Q: What does r2SCAN meta-GGA give for YbCoGa5 (P4/mmm, no. 123)?
A: The computed band gap E_g is 0.00 eV.
In experiments on it, the band gap is 0 eV (a metal, no gap).

Task: estimate the a constant relaxation time in r²SCAN with spin-orbit coupling result for RbLiCd2Bi2 (P-3m1, no. 164) (temperature: 300).
Answer: thermopower of the undoped material at 300 K -57 μV/K

Task: estimate the r2SCAN meta-GGA result for NaScF4 (Cc).
Answer: theoretical density 3.30 g/cm^3 and cohesion energy 5.28 eV/atom

Task: estimate the HSE06 hybrid DFT result for SiS2 (Pna21).
Answer: computed band gap E_g 4.18 eV

Q: What does HSE06 hybrid DFT give for SrMgGe2O6 (R3, no. 146)?
A: The computed band gap E_g is 5.06 eV.

Task: estimate the HSE06 hybrid DFT result for AlVO4 (I41/a).
Answer: computed smallest direct gap 4.66 eV

Task: estimate the r²SCAN+rVV10 result for Rb2HfI6 (P21/c).
Answer: CBM effective mass 1.69 m0

Q: What does r2SCAN meta-GGA give for Rb3BaSbTe (P-6m2, no. 187)?
A: The electronic dielectric permittivity ε_el (r2SCAN meta-GGA) is 5.68.

Task: estimate the r²SCAN+rVV10 result for Rb2HfAs2 (Ibam, no. 72).
Answer: theoretical density 4.65 g/cm^3, energy above the convex hull of competing phases -3 meV per atom and cohesion energy 3.72 eV/atom

Q: What does DD-r²SCANH with spin-orbit coupling give for potassium lanthanum sulfide (R-3m, no. 166)?
A: The computed band gap E_g is 4.27 eV.
Measurements on KLaS2 (R-3m) find an optical gap of 3.82 eV (at room temperature, from the photoluminescence excitation spectrum, on a lightly Eu-doped single crystal).

Q: What does PBE against the same structure give for aluminium arsenate (Cmmm, no. 65) (compare: structure)?
A: The GGA-PBE energy difference, this structure minus the lower one in the trial report is 60 meV per atom.

Task: estimate the r2SCAN meta-GGA result for selenium(IV) chloride (I4_1/amd, no. 141).
Answer: mean atomic volume 34.6 Å^3/atom
In experiments on SeCl4 (C2/c), the volume is 27.18 Å³/atom (diffraction).

Task: estimate the r2SCAN meta-GGA result for AgSeS (P2/m).
Answer: mean atomic volume 21.9 Å^3/atom

Q: What does r²SCAN+rVV10 give for BiRe3O12 (P63/m)?
A: The mean atomic volume is 15.7 Å^3/atom.

Q: What does a fit to the RPA's screening (on r²SCAN's bands) give for lithium hydride (P6_3/mmc, no. 194)?
A: The reciprocal screening length is 1.12 Å⁻¹.

Q: What does r2SCAN meta-GGA give for neodymium dititanate (I4/mmm, no. 139)?
A: The formation enthalpy is -3.53 eV/atom.

Q: What does r²SCAN+rVV10 give for FeHfTe (F-43m)?
A: The total magnetic moment per atom is 0.00 Bohr magnetons per atom.

Q: What does r²SCAN+rVV10 give for RuPdP4 (P2_1, no. 4)?
A: The formation enthalpy is -0.52 eV/atom.

Q: What does r2SCAN meta-GGA give for dilithium hexafluorozirconate (P-31m, no. 162)?
A: The total magnetic moment per atom is 0.00 Bohr magnetons per atom.

Task: estimate the r²SCAN+rVV10 result for bismuth selenide bromide (Pnma, no. 62).
Answer: theoretical density 6.84 g/cm^3, energy above the convex hull of competing phases -23 meV per atom and cohesion energy 2.88 eV/atom
In the lab, it shows a density of 6.94 g/cm³ (298 K, X-ray).

Q: What does r2SCAN meta-GGA give for TiMo2Al (Fm-3m, no. 225)?
A: The current spin polarisation (positive for majority spin) is -4 %, the minimum directional plasma frequency is 5.27 eV, the max. eigenvalue of the ω_p tensor is 5.27 eV, the resistivity–mean free path product is 6.4 10⁻¹⁶ Ω m², the resistivity × electron MFP, best axis is 6.4 10⁻¹⁶ Ω m² and the ρ × λ (worst-case axis) is 6.4 10⁻¹⁶ Ω m².

Q: What does r²SCAN+rVV10 give for ThCSb (P4/nmm, no. 129)?
A: The formation enthalpy is -0.20 eV/atom.

Q: What does r²SCAN+D4 give for ZnW2O5Cl4 (I-4m2)?
A: The theoretical density is 4.69 g/cm^3 and the energy above the convex hull of competing phases is 29 meV per atom.

Task: estimate the r²SCAN+rVV10 result for Cs2SiSb2 (Ibam, no. 72).
Answer: computed band gap E_g 0.85 eV

Task: estimate the r2SCAN meta-GGA result for Ac2Zr3O9 (P-1, no. 2).
Answer: total magnetic moment per atom 0.00 Bohr magnetons per atom

Task: estimate the r²SCAN+rVV10 result for RbIn3Ga2Te8 (C2/m, no. 12).
Answer: formation enthalpy -0.51 eV/atom

Q: What does r2SCAN meta-GGA give for BaHf(AsO4)2 (C2/m, no. 12)?
A: The highest zone-centre vibrational wavenumber excluding the longitudinal-optical (LO) shift is 960 cm^-1, the position of the strongest Raman peak between 700 and 1400 cm⁻¹ is 893 cm^-1, the differential Raman cross-section per unit volume of the most intense peak between 700 and 1400 cm⁻¹ is 104.9 10⁻⁹ per cm and steradian, the total Raman dS/dΩ (non-LO modes, 700–1400 cm⁻¹) is 221.6 10⁻⁹ per cm and steradian and the Raman area ratio A_peak/A_total (strongest peak within 700–1400 cm⁻¹ over full spectrum) is 24 %.

Task: estimate the HSE06 hybrid DFT result for LiGaSi2O6 (C2/c).
Answer: ε_s 8.9

Q: What does r2SCAN meta-GGA give for rutile MgF2 (P42/mnm)?
A: The theoretical density is 3.18 g/cm^3, the energy above the convex hull of competing phases is -3803 meV per atom and the cohesion energy is 4.99 eV/atom.
Experimentally, it has a density of 3.18 g/cm³ (Irtran-1) and a cohesive energy of 336.82 kcal/mol (single crystal, atomization enthalpy at 298.15 K).

Task: estimate the HSE06 hybrid DFT result for KScTe2 (P3m1, no. 156).
Answer: computed smallest direct gap 2.18 eV

Task: estimate the optB86b-vdW result for indium titanate (C2, no. 5).
Answer: mean atomic volume 13.2 Å^3/atom

Q: What does r²SCAN+rVV10 give for NaSrP (P-62m, no. 189) (remark: without LO-TO splitting)?
A: The maximum zone-center phonon frequency (no LO-TO splitting) is 252 cm^-1.